Sr2LaGaSe5 in #36 by r²SCAN+rVV10 -> volume 28.0 Å³ per atom
Sc5ZrPt4 in #123 by r²SCAN -> volume 18.9 Å³ per atom
VIr8 in #139 by r²SCAN -> volume 14.0 Å³ per atom
NiPt2Zn in #47 by r²SCAN -> volume 13.7 Å³ per atom
Sr2RuO4 in #142 by r²SCAN -> volume 13.7 Å³ per atom [observed: Sr2RuO4 (I4/mmm): volume 13.64 Å³/atom (diffraction)]
Sr2Pt3Cu in #166 by r²SCAN -> volume 19.5 Å³ per atom
PbHg2ZnF8 in #10 by r²SCAN -> volume 14.4 Å³ per atom
Rb3YSc2Se6 in #12 by r²SCAN+rVV10 -> volume 28.1 Å³ per atom
Ba2NiPd3Sb4 in #115 by r²SCAN -> volume 24.1 Å³ per atom
HoSbBr6 in #5 by r²SCAN+rVV10 -> volume 33.8 Å³ per atom
K2MgMnCl6 in R-3m by r²SCAN+U+rVV10 -> volume 25.0 Å³ per atom
MgB2O4 in #60 by r²SCAN -> volume 9.7 Å³ per atom
Ca2FeNi3Ge4 in #115 by r²SCAN -> volume 16.3 Å³ per atom
MnAu8Al2 in #2 by r²SCAN -> volume 17.3 Å³ per atom
TlAgNpSe3 in #63 by r²SCAN+rVV10 -> volume 26.6 Å³ per atom
Tl2CeGeS4 in #10 by r²SCAN+rVV10 -> volume 25.4 Å³ per atom